Simulation summary

Crystal, Space group, Case, Functional, "Calculated direct gap E_g,dir [eV]", experiment
theta-alumina (100) surface, -, film thickness 22.9 Å, HSE06@PBE, 6.434, "bulk Al2O3 (α (sapphire), R-3c): band gap = 8.8 eV"
SnSi₂Ge₃, I4̄m2, -, HSEsol, 0.719, -
2H-WSSe, -, "two-dimensional (2D) nanosheet, 3L", GLLB-SC, 0.712, "WSSe (alloy, P63/mmc): optical gap = 1.77 eV (1 layer, micro-photoluminescence peak)"
ordered Hf₀.₅Ti₀.₅S₃, Pm, -, r²SCAN+rVV10, 0.918, -